DFT results

Formula  Symmetry  System  Method  Remark  Result  expt.
triclinic InSbS4  P-1  with the lattice vectors of InSbSe4  HSE06 hybrid DFT  -  calculated E_gap 0.00 eV  -
tetragonal FeCo8  I4/mmm  uniaxially strained by +1% along [110]  r2SCAN meta-GGA  -  average DOS within approximately ±0.2 eV of the Fermi level 0.675 states/eV per atom; spin polarization near the Fermi level -62.43 %; largest atomic spin magnetic moment 2.874 μB  -
triclinic C5H4N2O3Te2  P-1  -  N12-SX  -  calculated E_gap 2.69 eV  -
Ti3Cr5  Im-3m  -  PET-OMat-S (machine-learned potential)  -  isotropic shear modulus μ (Hill approximation) 32.68 GPa; Hill-averaged Young's modulus 88.70 GPa; elastic stiffness coefficient c11 183.0 GPa; elastic stiffness coefficient c12 63.60 GPa; elastic stiffness coefficient c44 21.32 GPa; isotropic Poisson ratio (VRH) 0.357  -
orthorhombic TaVAl6  Amm2  -  BEEF-vdW  doubtful: it includes the strain energy of another functional's geometry  enthalpy of formation -0.31 eV/atom  -
Sr4MgZnSb4  Cm  +0.75% biaxial strain in the (001) plane  r2SCAN meta-GGA  -  strain energy 0.720 meV/atom; mean in-plane stress σ_∥ (positive = tensile) 0.490 GPa  -
BaGd2Te3  C2/m  -  DFT (PBEsol)  -  mass per unit volume 7.099 g/cm^3; mean NN distance 3.147 Å; lattice parameter a 7.763 Å; b lattice parameter 4.473 Å; c 11.25 Å; lattice angle β of the conventional cell 90.07 degrees  -
tetragonal Zr2Pd2InAs  I-42d  -  DFT (PBEsol)  without LO-TO splitting  highest phonon wavenumber at q = 0 (without LO–TO splitting) 228 cm⁻¹  -
orthorhombic CdHg2Se3  F222  -  DFT-LDA  doubtful: it includes the strain energy of another functional's geometry  enthalpy of formation -0.05 eV/atom  -
tetragonal Hf4PtPd  P4/mmm  (001) in-plane biaxial strain of -0.75%  MACE-MPA-0 (machine-learned potential)  -  strain energy 0.956 meV/atom; mean in-plane stress σ_∥ (positive = tensile) -1.011 GPa  -
ZnIn2GeO6  P4/mmm  -  LAK  -  average DOS within approximately ±0.2 eV of the Fermi level 0.127 states/eV per atom  -
MgAl2N  P63/mmc  -  SevenNet-0 (machine-learned potential)  doubtful: it relaxed to a cell whose proportions differ from the given one's by over 8%  enthalpy of formation -0.30 eV/atom  -
orthorhombic Rb2Ag2ZrSe4  C222  -  DFT (PBEsol)  -  electron effective mass m* 0.32 mₑ  -
NaPbLaBr6  P3  -  PET-MAD-S 1.6 (machine-learned potential)  -  enthalpy of formation -1.91 eV/atom  -
FeSe2  C2/m  -  GAM  -  mean atomic volume 17.9 Å³ per atom  FeSe2 (Pnnm): volume = 16.51 Å³/atom (148 K, diffraction)
orthorhombic InGaAl2N3P  Ima2  -  vdW-DF  doubtful: it includes the strain energy of another functional's geometry  energy difference ΔE with respect to the Cm ordered configuration 10.44 meV/atom  -
rhombohedral PbB2HfO6  R-3  -  r2SCAN meta-GGA  -  lattice parameter a 5.062 Å; c 16.54 Å; mass per unit volume 6.831 g/cm^3; mean NN distance 1.569 Å  -
hexagonal CuGa2SiO6  P-6m2  -  DFT (PBEsol)  -  calculated E_gap 0.00 eV  -
orthorhombic Ti3WCo2Ge3  Amm2  -  HSE06 hybrid DFT  -  mean atomic volume 14.1 Å³ per atom  -
Sc2Sb2STe5  -  sheet  DFT-LDA  doubtful  ionisation energy 5.22 eV  -
orthorhombic Al5P2Sb3  Imm2  -  r2SCAN meta-GGA  -  m_h* (harmonic average over directions) 0.293 mₑ  -
tetragonal HfAg  P4/nmm  +0.75% shear deformation between [100] and [001]  BLYP  -  average DOS within approximately ±0.2 eV of the Fermi level 0.549 states/eV per atom; average electron speed at the Fermi level 5.015 10⁵ m/s; strain energy 0.244 meV/atom; stress in shear 0.517 GPa  -
rhombohedral LaYScAlO6  R3  -  MACE-MPA-0+D3(BJ) (machine-learned potential)  -  compression modulus 168 GPa  -
ZrOsCoGa  F-43m  on the lattice of ZrFeCoGa  HSE06 hybrid DFT  doubtful  calculated E_gap 0.62 eV  -